Simulation summary

We ran PBEsol on rocksalt yttrium bismuthide [Fm-3m, No. 225] and found that its elastic constant C44 is 20.93 GPa, its melting point is 1948 K, its Poisson's ratio (Hill average) is 0.262, its longitudinal speed of sound in a polycrystal is 3.582 km/s, its transverse speed of sound in a polycrystal is 2.034 km/s and its elastic Debye temperature is 215.8 K. In experiments on it, the melting point is 2293 K. We ran SCAN on cubic perovskite calcium stannate (at 4 GPa) and found that its volume is 12.7 Å³/atom. As measured, CaSnO3 (Pm-3m) at ambient pressure has a volume of 10.97 Å³/atom (diffraction). We ran r²SCAN+D4 on gallium phosphide [R-3m, No. 166] (+2% biaxial strain in the (11-20) plane, other dimensions held) and found that its static permittivity is 12.6. As measured, unstrained GaP (zincblende, F-43m) has a static permittivity of 11.1 (298 K). When zircon-type scandium phosphate [I4$_1$/amd, No. 141] (+0.5% biaxial strain in the (001) plane) is calculated with PBEsol, the strain normal to the (001) plane is -0.290 %. We ran SevenNet-0+D3(BJ) (machine-learned potential) on Ba$_3$O$_9$SnTi$_2$ [Cmm2, No. 35] (remark: without LO-TO splitting) and found that its top optical phonon is 712 cm-1. When Ge3SnO8 [Immm] is calculated with PBE, the hole mass (harmonic mean over directions) is 1.389 m_e. When a sheet of aluminum nitride (+1.6% biaxial strain in its plane) is calculated with r²SCAN+rVV10, the energy relative to the unstrained cell is 14.21 meV/atom and the mean in-plane stress, positive in tension is 3.343 N/m. When RhCuAl2 [P2/m] is calculated with r2SCAN (remark: doubtful: it includes the strain energy of another functional's geometry), the energy of formation is -0.48 eV/atom.